Computed values

O$_6$PtY$_2$Zn (C2/m, #12) by r2SCAN (remark: doubtful) → mean electron effective mass 1.66 m_e
RuPtPdCu (F-43m), on the lattice of FePtPdCu by HSE12s → density of states within about 0.2 eV of the Fermi level 0.460 states/eV per atom, spin polarisation near the Fermi level -52.75 %, largest spin moment on one atom 2.690 μB
CrMoTi$_2$ (P4/mmm, #123) by PBEsol → density of states within about 0.2 eV of the Fermi level 1.347 states/eV per atom, mean Fermi velocity 3.588 10⁵ m/s, spin polarisation near the Fermi level -22.94 %, largest spin moment on one atom 1.678 μB
Ni7Cu2 (P-62m) by r2SCAN (remark: doubtful) → bulk modulus 196 GPa
La$_3$Lu$_2$O$_9$Y (P3m1, #156), -1% biaxial strain parallel to (10$\bar{1}$0) by PBEsol (remark: doubtful) → hole mass (harmonic mean over directions) 3.352 m_e
NbSi$_4$Ti (C2/m, #12), +3% equibiaxial strain in (001), other strain components zero by MS2 → density of states within about 0.4 eV of the Fermi level 0.429 states/eV per atom
S$_3$Zr (P2$_1$/m, #11), uniaxial strain ε = -1.5% along [001] by rev-vdW-DF2 → hole mass (harmonic mean over directions) 0.686 m_e, energy relative to the unstrained cell 0.824 meV/atom, uniaxial stress, positive in tension -0.748 GPa; vs observed: unstrained S3Zr (P21/m): hole mass 0.87 m_e (along b, nano-ARPES)
CoMoPt$_2$ (Pmm2, #25), up-up-down-down antiferromagnetic order by AM05 → net magnetic moment 0.00 μB/atom
Cu$_2$PbS$_4$Zn (Ama2, #40) by MACE-MPA-0 (machine-learned potential) (remark: without LO-TO splitting) → highest zone-center phonon frequency 283 cm-1
SrCu4Sn (F-43m) by r2SCAN → shear modulus (Hill average) 33.78 GPa, Young's modulus (Hill average) 89.69 GPa, elastic constant C11 118.6 GPa, elastic constant C12 70.60 GPa, elastic constant C44 42.50 GPa
C$_2$H$_7$N$_3$O$_2$ (P$\bar{1}$, #2), at 1 GPa by HSE06+BSE → binding energy of the lowest direct exciton 3.106 eV
F$_6$Na$_8$S (R$\bar{3}$, #148) by PBEsol → calculated band gap 2.90 eV